Calculated properties

10H-zinc(II) sulfide [P63mc, no. 186], at 1.5 GPa by Stillinger-Weber (force field) → volume per atom 19.4 A^3/atom; vs experimental value: ZnS (10-layer polytype, P63mc) at ambient pressure: volume 19.76 Å³/atom (diffraction)